ωB97X run on trigonal In2Al4N3P3 (P3m1, trigonal) finished: calculated width of the largest electronic gap close to EF = 4.790 eV, calculated HOMO-LUMO energy gap ΔEHL = 4.790 eV
DD-PBE0 run on barite (BaSO4), neutral vacancy on the Ba sublattice, periodic cell with 48 atoms finished: calculated width of the largest electronic gap close to EF = 7.807 eV, calculated HOMO-LUMO energy gap ΔEHL = 1.112 eV, net μ_spin per cell = 2 μB, largest local spin magnetic moment μ_spin = 0.425 μB
HISS run on monoclinic Cd8Se7Te (Pm, monoclinic), neutral Se-on-Cd antisite defect (site 5 of 6), periodic cell with 32 atoms finished: calculated width of the largest electronic gap close to EF = 1.910 eV, calculated HOMO-LUMO energy gap ΔEHL = 1.910 eV
MN15 run on trigonal ScInAl2N4 (P3m1, trigonal), neutral vacancy on the Al sublattice (site 1 of 4), periodic cell with 48 atoms (remark: doubtful: the cell, or its vacuum, may be too small for this result) finished: calculated width of the largest electronic gap close to EF = 2.035 eV, calculated HOMO-LUMO energy gap ΔEHL = 2.035 eV
DFT (r2SCAN) run on orthorhombic CsNaTiO3 (Cmcm, orthorhombic), P incorporated on the O sublattice (6-fold site), on 1 of 18 sublattice sites (remark: doubtful) finished: calculated width of the largest electronic gap close to EF = 1.475 eV
HSEsol run on Ni2SeS3, neutral vacancy on the Se sublattice in a sheet, periodic cell with 36 atoms finished: calculated width of the largest electronic gap close to EF = 0.601 eV, calculated HOMO-LUMO energy gap ΔEHL = 0.601 eV
r²SCAN+SOC run on Ba4Zn2Si4SO13 (P1) finished: calculated width of the largest electronic gap close to EF = 4.279 eV, calculated HOMO-LUMO energy gap ΔEHL = 4.279 eV
HISS run on monoclinic Gd2ZnO4 (C2/m, monoclinic), neutral vacancy on the O sublattice (site 3 of 4), periodic cell with 28 atoms finished: calculated width of the largest electronic gap close to EF = 3.514 eV, calculated HOMO-LUMO energy gap ΔEHL = 3.514 eV, net μ_spin per cell = 56 μB, largest local spin magnetic moment μ_spin = 6.926 μB
hybrid DFT (HSE06) run on thortveitite (Sc2Si2O7) (C2/m, monoclinic), Sb incorporated on the Sc sublattice, 12.5% Sb-doped finished: calculated width of the largest electronic gap close to EF = 4.831 eV, calculated HOMO-LUMO energy gap ΔEHL = 4.831 eV
DFT (r2SCAN) run on KC (I41/acd), B substituting for C, 1 in 16 (remark: doubtful) finished: calculated width of the largest electronic gap close to EF = 1.764 eV
hybrid DFT (HSE06) run on NbO2I, Br incorporated on the I sublattice in a sheet, 12.5% Br-doped finished: calculated width of the largest electronic gap close to EF = 1.971 eV, calculated HOMO-LUMO energy gap ΔEHL = 1.971 eV
mTASK run on K2Mg2AsBi (P4mm), Cu substituting for Mg, 1 in 8 finished: calculated width of the largest electronic gap close to EF = 2.476 eV, calculated HOMO-LUMO energy gap ΔEHL = 0.000 eV
PBE0 run on tetragonal AgIn3P2Te2 (P-4m2, tetragonal) finished: calculated width of the largest electronic gap close to EF = 1.357 eV, calculated HOMO-LUMO energy gap ΔEHL = 1.357 eV
r²SCAN50 run on rhombohedral K3CuC4N4 (R3c, rhombohedral) finished: calculated width of the largest electronic gap close to EF = 8.710 eV, calculated HOMO-LUMO energy gap ΔEHL = 8.710 eV
DD-r²SCANH run on NaAg2BiBr6 (R3), Ca substituting for Na, 1 in 4 finished: calculated width of the largest electronic gap close to EF = 2.879 eV, calculated HOMO-LUMO energy gap ΔEHL = 0.598 eV, net μ_spin per cell = 1 μB, largest local spin magnetic moment μ_spin = 0.152 μB
DFT (LDA) run on hexagonal ZnTe (P6_422, hexagonal), Hg incorporated on the Zn sublattice, 16.7% Hg-doped finished: calculated width of the largest electronic gap close to EF = 0.428 eV, calculated HOMO-LUMO energy gap ΔEHL = 0.428 eV; vs observed: undoped ZnTe (F-43m): band gap 2.2 eV (approximate)
optB88-vdW run on tetragonal Ba4SbSe2Br (I4/mmm, tetragonal) finished: calculated width of the largest electronic gap close to EF = 0.856 eV, calculated HOMO-LUMO energy gap ΔEHL = 0.856 eV
DFT-PBEsol run on Tl2PbZrSe4 (C2/c), Sc substituting for Zr, 1 in 4 finished: calculated width of the largest electronic gap close to EF = 0.454 eV, calculated HOMO-LUMO energy gap ΔEHL = 0.000 eV
r²SCAN-L run on monoclinic GaAl4NAs4 (Cm, monoclinic), Be incorporated on the Al sublattice (site 1 of 4), 12.5% Be-doped finished: calculated width of the largest electronic gap close to EF = 0.447 eV, calculated HOMO-LUMO energy gap ΔEHL = 0.000 eV
HISS run on kesterite Cu2ZnGeS4 (I-4, tetragonal), Ti incorporated on the Zn sublattice, on 1 of 4 sublattice sites (remark: doubtful) finished: calculated width of the largest electronic gap close to EF = 1.634 eV; vs observed: undoped Cu2ZnGeS4 (I-4): band gap 2.25 eV (single crystal, spectroscopic ellipsometry at room temperature)
SCAN+rVV10 run on monoclinic ZrO2 (C2/m, monoclinic), neutral vacancy on the Zr sublattice (site 2 of 2), periodic cell with 36 atoms finished: calculated width of the largest electronic gap close to EF = 2.961 eV, calculated HOMO-LUMO energy gap ΔEHL = 0.955 eV; vs observed: undoped ZrO2 (phase not stated): band gap 5.8 eV (indirect)
HISS run on CdSiP2 (I-42d) finished: calculated width of the largest electronic gap close to EF = 2.274 eV, calculated HOMO-LUMO energy gap ΔEHL = 2.274 eV; vs observed: band gap 2.3 eV (chalcopyrite)
hybrid DFT (HSE06) run on monoclinic TlAu3O6 (C2/m, monoclinic), Mn incorporated on the Au sublattice (site 2 of 2), on 1 of 9 sublattice sites finished: calculated width of the largest electronic gap close to EF = 2.169 eV, calculated HOMO-LUMO energy gap ΔEHL = 2.169 eV, net μ_spin per cell = 4 μB, largest local spin magnetic moment μ_spin = 3.426 μB
DD-r²SCANH run on monoclinic CdZn5S3Se3 (Cm, monoclinic) finished: calculated width of the largest electronic gap close to EF = 3.040 eV, calculated HOMO-LUMO energy gap ΔEHL = 3.040 eV
mBEEF run on tetragonal GeS2 (I-42d, tetragonal) finished: calculated width of the largest electronic gap close to EF = 3.132 eV, calculated HOMO-LUMO energy gap ΔEHL = 3.132 eV; vs observed: GeS2 (amorphous): optical gap 3.2 eV (298 K, approximate)
DD-PBE0 run on rhombohedral ScZn2BiO6 (R3, rhombohedral), Au incorporated on the Zn sublattice (site 2 of 2), on 1 of 8 sublattice sites (remark: doubtful: the run may have ended in a false, metastable or unconverged electronic or spin state) finished: calculated width of the largest electronic gap close to EF = 1.015 eV, calculated HOMO-LUMO energy gap ΔEHL = 0.000 eV
DD-r²SCANH run on orthorhombic In3Ga4AlAs8 (Amm2, orthorhombic), neutral Al-on-In antisite defect (site 3 of 3), periodic cell with 32 atoms finished: calculated width of the largest electronic gap close to EF = 1.011 eV, calculated HOMO-LUMO energy gap ΔEHL = 1.011 eV
hybrid DFT (HSE06) run on thortveitite-type In2Ge2O7 (C2/m), Pt substituting for Ge, 1 in 6 finished: calculated width of the largest electronic gap close to EF = 2.344 eV, calculated HOMO-LUMO energy gap ΔEHL = 2.344 eV; vs observed: undoped In2Ge2O7 (C2/m): band gap 4.43 eV
TM run on enargite-type Cu3PS4, Te incorporated on the S sublattice (site 1 of 3), on 1 of 16 sublattice sites finished: calculated width of the largest electronic gap close to EF = 0.935 eV, calculated HOMO-LUMO energy gap ΔEHL = 0.935 eV
DFT (r2SCAN) run on Hf2TiS5Se, Sb incorporated on the Hf sublattice (next to 6 S) in a sheet, 16.7% Sb-doped (remark: doubtful) finished: calculated width of the largest electronic gap close to EF = 0.274 eV
r²SCAN+rVV10 run on Ba2Se3 (I41md) finished: calculated width of the largest electronic gap close to EF = 0.991 eV, calculated HOMO-LUMO energy gap ΔEHL = 0.991 eV
hybrid DFT (HSE06) run on monoclinic Li2In2SiS6 (Cc, monoclinic), neutral vacancy on the S sublattice (site 6 of 6), periodic cell with 44 atoms finished: calculated width of the largest electronic gap close to EF = 2.916 eV, calculated HOMO-LUMO energy gap ΔEHL = 2.916 eV; vs observed: undoped Li2In2SiS6 (Cc): band gap 3.61 eV